Computed values

According to r²SCAN, MoVS4 (P-3m1, #164) has a total magnetic moment per atom of 0.15 Bohr magnetons per atom.
According to PBE, a two-dimensional (2D) nanosheet of VZrSe4 has a work function φ of 5.50 eV.
At the GFN1-xTB (tight binding) level, InGaPAs (R3m, #160) (biaxial ε∥ = +1.2%, (0001) plane) shows an E_strain of 2.454 meV per atom and a ⟨σ∥⟩ (tension positive) of 1.320 GPa.
According to LDA, WSi2 (tungsten disilicide) (P6/mmm, #191) (remark: doubtful) has a ⟨vF⟩ of 7.543 10⁵ m/s.
According to r²SCAN+D3(BJ), S (sulfur) (P3_221, #154) has a calculated direct gap Eg,dir of 2.402 eV.
At the PBE+D3(BJ) level, ScInS3 (P3m1) shows an E_f of -1.18 eV/atom.
According to vdW-DF-C09, TiReS3Te (P3m1, #156) has a calculated Eg of 0.00 eV.
At the PBE level, Sr2PbMgNb2O9 (P-3m1, #164) (external pressure of 5 GPa) shows a mean atomic volume of 12.8 A^3/atom.
According to PBEsol, Nb3V3GaGe (R3, #146) has a mean atomic volume of 15.0 A^3/atom.
According to SevenNet-l3i5 (machine-learned potential), AuInSSe (R3m, #160) has a mean atomic volume of 24.7 A^3/atom.
According to PBEsol, SnGeSi4N8 (Pm) (+3% uniaxial strain along [001]) has a lattice parameter a of 7.753 Å, a lattice parameter b of 3.011 Å, a unit cell dimension c of 8.138 Å, a D_calc of 4.186 g/cm^3, a mean nearest-neighbour distance of 1.768 Å and a distance from nitrogen to the closest atom in its first coordination shell of 1.705 Å.
Experiment gives Ba2BiNbO6 (double perovskite, R-3) a band gap of 2.8 eV (film, 300 K, UV-vis-NIR absorption). At the revTPSS level, Ba2BiNbO6 (P4/mmm, #123) (external pressure of 7.5 GPa) shows a calculated Eg of 0.00 eV.
At the EAM (force field) level, L12 PdAu3 (+3% strain along [001], no Poisson relaxation) (remark: without LO-TO splitting) shows a maximum zone-center phonon frequency (no LO-TO splitting) of 135 cm^-1.
At the PBE+D3(BJ) level, kesterite-type CZTSe (biaxial ε∥ = -1.5%, (001) plane) shows an E_strain of 2.018 meV per atom and a ⟨σ∥⟩ (tension positive) of -0.918 GPa.
According to PBE, HfSi5C5Sn (P3m1, #156) (remark: doubtful) has a N(E) within ~0.4 eV of EF of 0.165 states/eV per atom.
Experimentally, TiNi (P21/m) has a volume of 13.73 Å³/atom (diffraction). At the SevenNet-l3i5 (machine-learned potential) level, TiNi (nitinol) (P-6m2, #187) (remark: doubtful: it relaxed to a cell whose proportions differ from the given one's by over 8%) shows a mean atomic volume of 14.2 A^3/atom.
In the lab, GaSb (F-43m) shows a highest zone-centre phonon of 225.6 cm⁻¹ (zinc blende, Raman scattering). According to TPSS, zinc-blende GaSb (F-43m) (remark: without LO-TO splitting) has a maximum zone-center phonon frequency (no LO-TO splitting) of 210 cm^-1.
At the PBE level, Cd2Sn2AsP3 (Fmm2) shows a mean atomic volume of 26.9 A^3/atom.
At the PBE level, V2CoNiSi8 (R3m, #160) (biaxial ε∥ = +2%, (0001) plane) shows a strain perpendicular to the (0001) plane of -1.061 %.
At the PBE level, LiAg (R-3m, #166) shows a N(E) within ~0.2 eV of EF of 0.332 states/eV per atom and a ⟨vF⟩ of 10.13 10⁵ m/s.
According to PBE+D3, Ag2In (Pmm2, #25) (biaxial ε∥ = +1.2%, (100) plane) has a N(E) within ~0.4 eV of EF of 0.281 states/eV per atom and a ⟨σ∥⟩ (tension positive) of 1.305 GPa.
According to PBE, Cs2AgAsCl6 (P4/mmm, #123) (external pressure of 6 GPa) (remark: doubtful) has a N(E) within ~0.2 eV of EF of 0.118 states/eV per atom.
At the LDA level, PdNiGe2 (Pmc2_1, #26) (remark: doubtful: it includes the strain energy of another functional's geometry) shows an E_f of -0.42 eV/atom.
According to PET-OMat-S (machine-learned potential), Nd2V2O7 (Fd-3m, #227) has a mean atomic volume of 12.6 A^3/atom.
According to PBE, TaO2F (tantalum dioxyfluoride) (P4_2/mmc, #131) (external pressure of 3 GPa) has a relative volume change of -1.580 %.
According to PBE, AlBP2 (P3m1) has a mean atomic volume of 16.2 A^3/atom.
At the Tersoff (force field) level, R8 germanium (biaxial ε∥ = -0.75%, (11-20) plane) (remark: doubtful) shows a ⟨σ∥⟩ (tension positive) of -2.789 GPa.
According to PET-OMat-S (machine-learned potential), SmS (samarium monosulfide) (Fm-3m, #225) (+2% strain along [110], no Poisson relaxation) has an E_strain of 3.469 meV per atom and a σ (uniaxial, tension positive) of 2.421 GPa.
According to PBE+U, Ca2CoGe2O7 (P-42_1m, #113) has a maximum local spin moment of 2.690 Bohr magnetons.
Experiment gives Ag2Se (P212121) a band gap of 0.08 eV (293 K). At the HSE06 level, Ag2Se (silver selenide) (Pn-3m, #224) shows a calculated direct gap Eg,dir of 2.668 eV.
At the WC level, dhcp palladium (remark: doubtful: it includes the strain energy of another functional's geometry) shows a relative total energy (I4/mmm phase taken as zero) of -28.98 meV per atom.
At the PBEsol level, ordered Ge0.25Si0.75O2 (C2, #5) (uniaxially strained by -2.4% along [010]) shows an E_strain of 1.611 meV per atom and a σ (uniaxial, tension positive) of -1.058 GPa.